Ba3O in Cmme, no. 67 by DFT-r2SCAN → volume 55.5 Å³ per atom
Cu2PO4F in C2/c, no. 15 by r2SCAN+U+rVV10 → density 4.69 g/cm³, energy above competing phases -12 meV/atom
AlBa2(001) surface in C2/m, no. 12 by r2SCAN+rVV10 → surface energy 0.32 J/m²
Co2Ge in Pnma, no. 62 by r2SCAN+rVV10 → magnetic moment 0.56 μB per atom
SnIn3RhBa in Pmma, no. 51 by DFT-r2SCAN → density 7.45 g/cm³, energy above competing phases 56 meV/atom, cohesive energy 3.50 eV/atom, states at Fermi level 0.31 per eV per atom
Ag2SrSe2 in P-3m1, no. 164 by DFT-r2SCAN → density 6.17 g/cm³, energy above competing phases 1 meV/atom, cohesive energy 3.55 eV/atom
Ru2Y5O12 in C2/m, no. 12 by DFT-r2SCAN → depth of absorption at 30.4 nm by TDDFT 11.0 nm, depth of absorption at 58.4 nm by TDDFT 8.9 nm, reflectance at 30.4 nm by TDDFT 3.3 %, reflectance at 58.4 nm by TDDFT 6.3 %
Rh5W in Cmcm, no. 63 by DFT-r2SCAN → bulk modulus 299 GPa
TiV2O4 in C2/m, temperature: 300, mass of: Ti, mass: 12.0 by Boltzmann equation in PET-OMat, on a structure that the potential relaxed and DFT didn't, with Ti's mass set to 12 → mean width of the phonons, as a share of their frequency, at 300 K by the Boltzmann equation in a learned potential, with one element's mass changed 2.92 %, share of the lattice thermal conductivity that is tunnelling between modes at 300 K by the Boltzmann equation in a learned potential, with one element's mass changed 3.34 %, share of the heat-carrying phonons' scattering that is by four-phonon collisions at 300 K by the Boltzmann equation in a learned potential, with one element's mass changed 5.2 %, free path beyond which half of the heat is carried at 300 K by the Boltzmann equation in a learned potential, with one element's mass changed 26.4 nm
CuZn2AlTe4 in I-4 by DFT-r2SCAN → density 5.43 g/cm³, energy above competing phases 1 meV/atom, cohesive energy 2.93 eV/atom
Ti2CdO5 in Cmcm, no. 63, temperature: 300 by Boltzmann equation in PET-MAD, on a structure that the potential relaxed and DFT didn't → share of the lattice thermal conductivity that is tunnelling between modes at 300 K by the Boltzmann equation in a learned potential 29.11 %, share of the heat-carrying phonons' scattering that is by four-phonon collisions at 300 K by the Boltzmann equation in a learned potential 12.9 %, free path beyond which half of the heat is carried at 300 K by the Boltzmann equation in a learned potential 5.0 nm, lattice thermal conductivity along a at 300 K by the Boltzmann equation in a learned potential 3.73 W/(m K), lattice thermal conductivity along b at 300 K by the Boltzmann equation in a learned potential 2.27 W/(m K), lattice thermal conductivity along c at 300 K by the Boltzmann equation in a learned potential 2.52 W/(m K)
Rb2WO8 in R-3c, no. 167 by r2SCANh, of the electrons alone, at long wavelengths → birefringence 0.010, refractive index 1.585
NiCu2SiO5 in C2/m, no. 12 by r2SCAN+U → density 4.82 g/cm³, energy above competing phases 42 meV/atom
ThTc2Si2 in I4/mmm by DFT-r2SCAN → least Grüneisen parameter of a zone-centre line above 50 cm⁻¹ 0.82, highest zone-centre line's Grüneisen parameter 1.01, highest zone-centre line's slope with pressure 2.50 cm⁻¹ per GPa, highest vibration at Γ, without the longitudinal shift 387 cm⁻¹, highest Raman-active line's slope with pressure 2.50 cm⁻¹ per GPa, bulk modulus under hydrostatic pressure 156 GPa
ordered In0.5Al0.5Sb in P-4m2, no. 115 by Boltzmann equation in r2SCAN+rVV10 → ratio of the best direction's lattice thermal conductivity to the worst's at 300 K by the Boltzmann equation in r2SCAN 1.26, lattice thermal conductivity in its worst direction at 300 K by the Boltzmann equation in r2SCAN 13.75 W/(m K), mean width of the phonons, as a share of their frequency, in r2SCAN with dispersion forces at 300 K 0.6 %, mean lattice thermal conductivity at 300 K by the Boltzmann equation in r2SCAN 16.18 W/(m K)
SmScSe3 in Pnma, temperature: 300, grain: 50 by DFT-r2SCAN → lattice thermal conductivity in its best direction at 300 K by the Boltzmann equation in r2SCAN 1.64 W/(m K), mean lattice thermal conductivity with one isotope of each element at 300 K by the Boltzmann equation in r2SCAN 1.47 W/(m K), share of the heat-carrying phonons' scattering that is by four-phonon collisions at 300 K by the Boltzmann equation in r2SCAN 17.5 %, free path beyond which half of the heat is carried at 300 K by the Boltzmann equation in r2SCAN 7.9 nm, lattice thermal conductivity along a at 300 K by the Boltzmann equation in r2SCAN 1.64 W/(m K), lattice thermal conductivity along b at 300 K by the Boltzmann equation in r2SCAN 1.36 W/(m K)
ZnBa2O3 in C2/c, no. 15 by r2SCAN+rVV10 → volume 17.1 Å³ per atom; vs experiment: volume 17.36 Å³/atom (diffraction)
Sc2GeSe in Cmcm, no. 63 by r2SCAN, from the Fermi surface → mean plasma frequency 2.81 eV
monoclinic perovskite ScBiO3 by DFT-r2SCAN → electronic permittivity by r2SCAN 5.27
Co8Hf3Sc(11-23) surface in R3m, no. 160 by DFT-r2SCAN → surface energy 2.51 J/m²
Y2FeSbO7 in Imma by DFT-r2SCAN → formation energy -2.71 eV per atom
LuWO4 in P2/c by r2SCAN+U → shear modulus 76 GPa, Young's modulus 199 GPa
SnPtDy in P-62m, no. 189 by DFT-r2SCAN → shear modulus 60 GPa, Young's modulus 155 GPa
ordered Sn0.25Si0.75O2 in P3_221, no. 154, temperature: 300, mass of: Sn, mass: 28.1 by Boltzmann equation in r2SCAN, with Sn's mass set to 28.1 → share of the lattice thermal conductivity that is tunnelling between modes at 300 K by the Boltzmann equation in r2SCAN, with one element's mass changed 30.00 %, share of the heat-carrying phonons' scattering that is by four-phonon collisions at 300 K by the Boltzmann equation in r2SCAN, with one element's mass changed 36.0 %, free path beyond which half of the heat is carried at 300 K by the Boltzmann equation in r2SCAN, with one element's mass changed 13.5 nm, lattice thermal conductivity along a at 300 K by the Boltzmann equation in r2SCAN, with one element's mass changed 1.61 W/(m K), lattice thermal conductivity along b at 300 K by the Boltzmann equation in r2SCAN, with one element's mass changed 1.61 W/(m K), lattice thermal conductivity along c at 300 K by the Boltzmann equation in r2SCAN, with one element's mass changed 3.35 W/(m K)
Cu2Nb in P6/mmm, no. 191 by DFT-PBEsol → phonon-limited resistivity at 300 K along the best direction 3.55 μΩ cm, ratio of the highest to the lowest resistivity by direction 8.63, phonon-limited resistivity at 77 K by Ziman's formula 1.07 μΩ cm, rise of the phonon-limited resistivity with temperature at 300 K 0.374 % per K, Drude lifetime of the electrons at 300 K 24.0 fs, plasma energy in PBEsol 4.86 eV
anhydrite (CaSO4) by Boltzmann equation in r2SCAN+rVV10 → share of the lattice thermal conductivity that is tunnelling between modes at 300 K by the Boltzmann equation in r2SCAN 5.46 %, ratio of the best direction's lattice thermal conductivity to the worst's at 300 K by the Boltzmann equation in r2SCAN 1.11, lattice thermal conductivity in its worst direction at 300 K by the Boltzmann equation in r2SCAN 5.72 W/(m K), mean width of the phonons, as a share of their frequency, at 300 K by the Boltzmann equation in r2SCAN 2.11 %, mean lattice thermal conductivity in r2SCAN with dispersion forces at 300 K 5.97 W/(m K); vs experiment: thermal conductivity 4.76 W/(m K) (anhydrite, polycrystal, 298 K, average over crystal orientations)
CoMn3(021) surface in Cmcm, no. 63 by DFT-r2SCAN → surface energy 1.97 J/m²
Cs3Mo2N5 in I41 by DFT-r2SCAN → volume 23.0 Å³ per atom
HfAs in Cmcm, no. 63 by Meep, on r2SCAN → wire-grid extinction ratio at 365 nm 32.9 dB, wire-grid transmittance at 365 nm 64 %
Mo2VO6 in P4_2/mnm, no. 136 by r2SCAN+U → formation energy -2.18 eV per atom
Dy2Se2S in Pnma, no. 62 by r2SCAN+rVV10 → change of the mean refractive index with pressure 16.56 10⁻³ per GPa, largest stress-optic coefficient 10.97 per TPa, largest acousto-optic figure of merit for longitudinal sound 22.10 10⁻¹⁵ s³/kg, largest Brillouin figure n⁷p²/ρv 842.9 10⁻⁹ m² s/kg
ZnMoTi2(102) surface in P4/mmm, no. 123 by r2SCAN+rVV10 → surface energy 2.41 J/m²